Within WC, TaGe (space group I-4m2) is found to have a N(E) within ~0.2 eV of EF of 0.563 states/eV per atom and an avg. Fermi velocity vF of 5.896 10⁵ m/s. Ni1 Pd1 Sn2 (space group P3̄m1) was studied in SevenNet-0 (machine-learned potential), where its volume per atom equals 19.3 Å3/atom. Measurements on Na3FeP2O8 (C2/c) find a saturation moment per atom of 0.375 μB (powder, in a saturating field, 1.4 K, pulsed-field magnetisation to 50 T). glaserite-type Na₃FeP₂O₈ was studied in r2SCAN, where its net spin moment equals 0.36 μB/atom. Within PBEsol, C3 Ge1 Sn4 (space group P3m1) ((112̄0) in-plane biaxial strain of +1.5%) is found to have a N(E) within ~0.2 eV of EF of 0.272 states/eV per atom, an E_strained − E_unstrained of 4.557 meV per atom and an average in-plane stress (σxx + σyy)/2 (tensile > 0) of 2.823 GPa. Cu1 O2 Sn1 (space group Pm) was studied in MACE-MPA-0 (machine-learned potential) (remark: doubtful: it includes the strain energy of another functional's geometry), where its E_f equals -0.99 eV atom⁻¹. Co3NiFe4 (space group Im-3m) was studied in PET-OMat-S (machine-learned potential), where its E_f equals -0.02 eV atom⁻¹. Within SevenNet-0 (machine-learned potential), RbLiMgF4 (space group P4/mmm) (remark: without LO-TO splitting) is found to have a top zone-centre optical mode of 515 cm-1. Within PBEsol, As1 Cu1 Zn1 (space group F4̄3m) is found to have a volume per atom of 16.4 Å3/atom. Within PBE, O6 Sn2 Ti1 Zr1 (space group P4mm) is found to have a CBM effective mass of 0.34 m_e. Zr2Mo2C3Si (space group P63mc) (-0.75% uniaxial strain along [1-100]) was studied in PBEsol, where its volume per atom equals 12.6 Å3/atom. As measured, unstrained AlN (P63mc) has a volume of 10.43 Å³/atom (diffraction). zinc blende AlN ((001) in-plane biaxial strain of +0.8%) was studied in PET-OMAD-S+D3(BJ) (machine-learned potential), where its volume per atom equals 10.4 Å3/atom. As4 C1 Zr4 (space group I4/mmm) ((001) in-plane biaxial strain of -3.6%) was studied in PBEsol (remark: without LO-TO splitting), where its top zone-centre optical mode equals 478 cm-1.